Calculated properties

1. Hf₄PdPtNi₂Si₄ [Pm]: HSE volume 17 Å³ per atom
2. SrAg₂GeS₄ [I222]: GGA-PBEsol volume 22 Å³ per atom
3. CsTe [Pbam]: GGA-PBEsol volume 43 Å³ per atom
4. LaY₂In [I4̄m2]: r²SCAN volume 30 Å³ per atom
5. Cs₂InBr₂Cl₃ [Fmm2]: PBE0 (remark: doubtful: it relaxed to a cell whose proportions differ from the given one's by over 8%) volume 42 Å³ per atom
6. NiPd₂Tl [P4/mmm]: SOGGA volume 15 Å³ per atom
7. Sn2SSe3 [P2/m]: PET-OMAD-S+D3(BJ) (machine-learned potential) (remark: doubtful: it relaxed to a cell whose proportions differ from the given one's by over 8%) volume 23 Å³ per atom
8. Sr₂Ag₄TeS₃ [Amm2]: r²SCAN volume 23 Å³ per atom
9. Zr₂Au₂In [P4₂/mnm]: HSE volume 20 Å³ per atom
10. MgTaRh₂ [P4/mmm]: MACE-MPA-0 (machine-learned potential) volume 16 Å³ per atom
11. Sn [P63/mmc]: GGA-PBEsol volume 35 Å³ per atom [lab value: Sn (I41/amd): volume = 27.06 Å³/atom (298 K, diffraction)]
12. In₃Ga₂P₅ [I4̄m2]: SevenNet-0 (machine-learned potential) volume 24 Å³ per atom
13. Ba2AuO2I [R-3m]: HSE volume 29 Å³ per atom
14. MgCuP [P4/nmm]: GGA-PBEsol volume 15 Å³ per atom
15. MgCo₄Sn₆ [I4̄2m]: r²SCAN volume 18 Å³ per atom
16. Sn₆Si₃Ge [Cm]: GFN1-xTB (tight binding) volume 28 Å³ per atom